Computed values

Calculations on scandium dioxide (ScO2) [C2/m] (+1.5% uniaxial strain along [100]) with r²SCAN yield an elastic strain energy of 1.832 meV per atom and a σ_uniaxial (tensile > 0) of 3.755 GPa.
Calculations on Ca2GeSe3 [P-3m1] with r²SCAN yield a cell volume per atom of 25.2 Å^3/atom.
Calculations on ordered CdSn0.5Si0.5P2 [I-42m] with PBEsol yield a G_H of 32.81 GPa, an E_VRH of 85.59 GPa, a C11 of 97.14 GPa, a C12 of 59.28 GPa and a C13 of 58.44 GPa.
With r2SCAN+D3(BJ)-ATM, we obtain for pyrochlore cadmium pyrotantalate a cell volume per atom of 12.7 Å^3/atom. When it is measured, the volume is 12.71 Å³/atom (diffraction).
With B3LYP, we obtain for magnesium cyanamide (MgCN2) [P63/mmc] (-1.2% uniaxial strain along [1-100]) a theoretical electronic band gap of 5.33 eV.
With AM05, we obtain for ZnSiN2 [P3m1] a direction-averaged hole mass m_h (harmonic mean) of 0.665 m₀.
Calculations on La3P2Te [Immm] with PBEsol (remark: without LO-TO splitting) yield a maximum zone-center phonon frequency (no LO-TO splitting) of 250 cm-1.
With r²SCAN, we obtain for Ge2O7ScY [C2] (remark: without LO-TO splitting) a maximum zone-center phonon frequency (no LO-TO splitting) of 914 cm-1.